Calculations on Ge at the Al position in a sheet of aluminum chloride AlCl3 (25% Ge substitution) with LAK yield an electron affinity of 5.80 eV. With HSE06@PBE, we obtain for a (001)-oriented film of lead sulfide PbS (ca. 12 Å thick, outermost lead exchanged for tin) a calculated min. direct gap of 1.449 eV. Calculations on MnP-type NiSi with DFT-PBEsol yield a cell parameter a of 5.132 angstrom, a b of 3.326 angstrom, a c-axis lattice parameter of 5.537 angstrom, a mass per unit volume of 6.098 g cm⁻³, an average nearest-neighbor distance ⟨dNN⟩ of 2.265 angstrom and a minimum distance between any two atoms of 2.265 angstrom. Measurements on NiSi (Pnma) find a = 5.186, b = 3.331, c = 5.625 Å (powder X-ray diffraction, on the paper's own axes) and a density of 5.93 g/cm³. Calculations on O at the N position in hexagonal hafnium zirconium nitride HfZrN2 (P-6m2) (5.56% O doping, -1.2% biaxial strain in the (0001) plane) with DFT-PBEsol yield a N(E) within ~0.4 eV of EF of 0.263 states/eV per atom.